DFT results

As measured, LiZnAs (F-43m) has a band gap of 1.51 eV (300 K, optical absorption edge).
Q: What does DFT (PBE) give for half-Heusler LiZnAs [F-43m]?
A: The theoretical band gap is 0.54 eV.

Q: What does DFT (r2SCAN) give for RuEuSi [P4/nmm]?
A: The theoretical band gap is 0.00 eV.

Task: estimate the hybrid DFT (HSE06) result for δ-aluminum oxyhydroxide [Pmn21].
Answer: theoretical band gap 7.87 eV

In experiments on UAsS (P4/nmm), the band gap is 0 eV (a metal, no gap).
Q: What does r2SCAN+rVV10 give for UAsS [I4/mmm]?
A: The theoretical band gap is 0.00 eV.

Experiment gives ZnSnP2 (I-42d) a band gap of 1.45 eV (chalcopyrite, 300 K, direct, undoped).
Q: What does hybrid DFT (HSE06) give for chalcopyrite zinc tin phosphide [I-42d]?
A: The theoretical band gap is 1.74 eV.

Task: estimate the hybrid DFT (HSE06) result for half-Heusler CoNbGe.
Answer: theoretical band gap 1.65 eV

Q: What does hybrid DFT (HSE06) give for ThCdBaO4 [Cmc21]?
A: The theoretical band gap is 4.17 eV.

Q: What does r2SCAN+rVV10 give for CsAuTiSe3 [Cmcm]?
A: The theoretical band gap is 0.00 eV.

Q: What does DD-RSH-CAM with spin-orbit coupling give for AcCsSiS4 [P212121]?
A: The theoretical band gap is 5.03 eV.

Task: estimate the hybrid DFT (HSE06) result for Li3AuS2 [Ibam].
Answer: theoretical band gap 2.74 eV

Task: estimate the DFT (r2SCAN) result for PtLaK4Si3 [Pmmn].
Answer: theoretical band gap 0.00 eV

Experimentally, GeTe (R3m) has an optical gap of 0.5 eV.
Q: What does HSEsol give for α-germanium telluride [R3m]?
A: The theoretical band gap is 0.64 eV.

In the lab, Bi2Te2Se (R-3m) shows a band gap of 0.3 eV.
Q: What does HSE06+D3 give for Bi2Te2Se [R-3m]?
A: The theoretical band gap is 0.38 eV.

Q: What does DD-r2SCANH with spin-orbit coupling give for PbNa2I4 [C2/m]?
A: The theoretical band gap is 3.47 eV.

Task: estimate the hybrid DFT (HSE06) result for RaBiCuS3 [P4/nmm].
Answer: theoretical band gap 0.05 eV

Q: What does hybrid DFT (HSE06) give for PbHgF4 [R-3m]?
A: The theoretical band gap is 3.35 eV.

Q: What does DFT (r2SCAN) give for lithium thioantimonate (Li3SbS4) [P-421c]?
A: The theoretical band gap is 1.94 eV.

Q: What does hybrid DFT (HSE06) give for lanthanum titanium oxynitride (LaTiO2N) [I212121]?
A: The theoretical band gap is 2.29 eV.

Task: estimate the hybrid DFT (HSE06) result for silicon pyrophosphate (SiP2O7) [R-3].
Answer: theoretical band gap 8.19 eV

Task: estimate the r2SCAN+D4 result for Cu3Bi2Te3I3 [P31m].
Answer: theoretical band gap 1.12 eV

Task: estimate the r2SCAN+rVV10 result for VNaF4 [I41md].
Answer: theoretical band gap 0.95 eV

Task: estimate the DFT (r2SCAN) result for Hf2LaKO6 [R32].
Answer: theoretical band gap 4.37 eV

In experiments on Sr2YTaO6 (P21/c), the optical gap is 4.7 eV (at room temperature, from the onset of optical absorption).
Task: estimate the hybrid DFT (HSE06) result for Sr2YTaO6 [R-3].
Answer: theoretical band gap 5.43 eV

Q: What does DFT (r2SCAN) give for La2CoAgSb4 [P4/nmm]?
A: The theoretical band gap is 0.00 eV.